Simulation summary

crystal; space group; case; experiment; functional; result
monoclinic CaYPt2; C2; -; -; BEEF-vdW; average DOS within approximately ±0.4 eV of the Fermi level 0.473 states/eV per atom
η-Mn3N2; I4/mmm; +3% biaxial strain in the (001) plane, other dimensions held; unstrained Mn3N2 (I4/mmm): ordered moment = 3.4 μB (for Mn, 11 K, neutron powder diffraction); r2SCAN meta-GGA; "average DOS within approximately ±0.4 eV of the Fermi level 0.260 states/eV per atom; largest normal-mode wavenumber at the simulation cell's Brillouin-zone center 648.1 cm⁻¹; maximum local spin moment 3.665 μB; strain energy 18.44 meV/atom; mean biaxial stress (tension positive) 8.820 GPa"